| compound | symmetry | system | theory | remark | atomic volume [Å^3/atom] | observed |
|---|---|---|---|---|---|---|
| ordered Hf0.5Zr0.5O2 | P-4m2 | biaxial ε∥ = -1.2%, (001) plane | r²SCAN | - | 11 | - |
| CaNi4O8 | R-3m | - | PET-OMat-S (machine-learned potential) | - | 12 | - |
| AlB2-type yttrium disilicide | - | uniaxial strain ε = +1% along [0001] | SevenNet-l3i5 (machine-learned potential) | - | 19 | unstrained YSi2 (P6/mmm): volume 17.71 Å³/atom (diffraction) |
| C26H26I2N2S3 | P-1 | - | rVV10 | - | 11 | - |
| AgInAl5 | P4/mmm | - | PBEsol | - | 19 | - |
| triiron aluminide | Fm-3m | uniaxial strain ε = -2.4% along [111] | PBEsol | - | 11 | - |
| Ca3Cd2Ge4 | C2/m | - | r²SCAN | - | 23 | - |
| ScPt2Cd | P4/mmm | under 10 GPa | TM | - | 16 | - |
| BaHfAs2 | P6_3/mmc | - | PBEsol | - | 26 | - |
| Li2TaBiO6 | R3 | - | PBEsol | - | 11 | - |
| TiS2 | R-3m | - | r2SCAN+D3(BJ) | - | 21 | TiS2 (C2/m): volume 39.12 Å³/atom (diffraction) |
| Mn4FeRu3Ni4Al4 | P-43m | - | PBEsol | - | 12 | - |
| Sn2ZnSb2 | P3m1 | - | PBEsol | - | 27 | - |
| Ag3NO3Se | R3c | uniaxial strain ε = +0.5% along [1-100] | PBEsol | - | 15 | - |
| SnSi2O6 | C222 | - | PBEsol | - | 16 | - |
| ordered Sr0.5Ca0.5Y2O4 | Amm2 | biaxial ε∥ = -1.2%, (001) plane | PBEsol | - | 14 | - |
| W3S2Se2Te2 | P3m1 | biaxial ε∥ = -3%, (0001) plane | vdW-DF-cx | - | 21 | - |
| FeCl2F6 | R-3 | - | LDA | - | 13 | - |
| CuGa2Te4 | P-42m | - | LDA | - | 27 | - |
| CH3F2NOS | P-1 | biaxial ε∥ = -2%, (100) plane | MACE-MPA-0+D3(BJ) (machine-learned potential) | doubtful: it relaxed to a cell whose proportions differ from the given one's by over 8% | 12 | - |
| AuPbSeF | P4/nmm | - | r²SCAN | - | 20 | - |
| Rh6FeIr | P-3m1 | - | PBEsol | - | 13 | - |
| In5P2Bi2Sb | C2 | biaxial ε∥ = -0.75%, (001) plane | SG4 | - | 31 | - |
| A15 Nb3In | - | biaxial ε∥ = -2%, (001) plane | HSE06 | - | 18 | unstrained Nb3In (Pm-3n): volume 18.64 Å³/atom (diffraction) |